crystal	space group	system	expt.	functional	remark	result
cobalt sulfide Co9S8	I4/mmm, tetragonal	Ga_Co (6-fold site), sublattice concentration 1/18	-	GGA-PBEsol	-	substitution energy 2.02 eV
Nb2Mo2Se3S3	Pm	-	-	GFN1-xTB (tight binding)	-	B0 65 GPa
Al-Pd compound Al2Pd3	I4/mmm, tetragonal	-	-	MEAM (force field)	doubtful: it relaxed to a cell whose proportions differ from the given one's by over 8%	atomic volume 13.4 Å³ per atom
Sb2Te3	R-3m, rhombohedral	isolated sheet, number of layers: 1	-	PW91	-	conduction band minimum below the vacuum level 3.34 eV
TaNbS2Se2	Cm	sheet, 1 layer	-	GGA-PBEsol	-	WF 5.77 eV
chalcopyrite CuGaSe2	I-42d	neutral Ga-on-Cu antisite, 32-atom cell, from the pure elements	-	PBEsol+D3	doubtful: it includes the strain energy of another functional's geometry	energy of formation 1.50 eV
α-quartz BeF2	P3_121, trigonal	O_F, x_O = 5.56%	-	r²SCAN	-	cell length a 4.665 Å; unit-cell parameter c 5.138 Å; doped-site bond distance d_avg, averaged over the 2 nearest neighbours 1.607 Å; relative change in volume per atom 0.651 %
TiMoC	P3m1	-	-	PET-OMat-S (machine-learned potential)	-	formation energy from the elements -0.51 eV atom⁻¹
Y-Sn compound YSn3	Pm-3m, cubic	(111)-oriented surface, 5.3 Å thick	-	GGA-PBE	doubtful	mean density of states in a window of roughly ±0.2 eV centred on EF 0.504 states/eV per atom
Pd	Fm-3m, cubic	(111)-oriented surface, 13.4 Å thick	Pd (fcc, Fm-3m): mean surface energy = 2.1 J/m²	RPBE	doubtful: it includes the strain energy of another functional's geometry	γ_surf 1.07 J/m^2
titanium aluminum gallium oxide Ti2AlGaO6	R3, rhombohedral	-	-	MACE-MPA-0 (machine-learned potential)	-	atomic volume 10.1 Å³ per atom
rock-salt CsI	-	(110)-oriented surface, 13.9 Å thick	-	GGA-PBEsol	-	γ_surf 0.15 J/m^2
tin tantalum vanadium sulfide SnTaVS6	P312, trigonal	-	-	PBE+D3(BJ)	-	cell length a 6.098 Å; unit-cell parameter c 5.533 Å; calculated density 5.059 g/cc; mean distance to the closest neighbouring atom 2.432 Å; average layer spacing d_avg 5.533 Å
titanium vanadium carbide TiVC2	P4/mmm, tetragonal	(110)-oriented surface, 16.8 Å thick	-	GGA-PBEsol	-	mean distance to the closest neighbouring atom 2.060 Å; extent of the slab's atomic coordinates along the surface normal 14.80 Å; closest atom–atom distance 1.919 Å
HfSSe	P3m1, trigonal	isolated sheet, N = 2 layers	-	LDA	doubtful	ionization potential 5.86 eV
yttrium chloride YCl3	C2/m, monoclinic	-	a = 6.92, b = 11.94, c = 6.44 Å (diffraction, on the paper's own axes), density = 2.67 g/cm³	r²SCAN+D3(BJ)	-	cell length a 6.853 Å; length of lattice vector b 11.82 Å; unit-cell parameter c 6.335 Å; calculated density 2.707 g/cc; mean distance to the closest neighbouring atom 2.640 Å; lattice parameter β (conventional cell) 111.0 °
Ti3CN2	P-3m1, trigonal	-	-	GGA-PBEsol	-	formation energy from the elements -1.63 eV atom⁻¹
alpha-LiBO2	-	neutral V_O (4-fold site), simulation box of 32 atoms	-	GGA-PBEsol	-	mean outward relaxation of the nearest neighbours around the defect -0.121 Å; largest displacement of a host atom 0.125 Å
tantalum molybdenum nitride TaMoN2	P-3m1, trigonal	-	-	PET-OMAD-S (machine-learned potential)	without LO-TO splitting	maximum zone-center phonon frequency (no LO-TO splitting) 554 cm⁻¹
Fe-Co-Al-Ga compound Fe4Co6AlGa	I4/mmm, tetragonal	-	-	GGA-PBEsol	-	net spin moment 1.62 μB per atom
hcp Ag	-	-	volume = 17.81 Å³/atom (diffraction)	EAM (force field)	-	atomic volume 17.0 Å³ per atom
magnesium mercury zinc sulfide MgHgZn3S5	R3m, rhombohedral	(11-20)-oriented surface, 5.8 Å thick	-	PET-OMAD-S (machine-learned potential)	-	γ_surf 0.46 J/m^2
trigonal NbLiO3	-	(11-20)-oriented surface, 7.7 Å thick	bulk NbLiO3 (R3c): optical gap = 3.8 eV (single crystal, onset of fundamental absorption, approximate)	HSE06@PBE	-	calculated band gap Eg 4.75 eV
sodium lithium titanium oxide NaLiTi2O4	C2/m, monoclinic	-	-	GGA-PBEsol	-	closest atom–atom distance 2.030 Å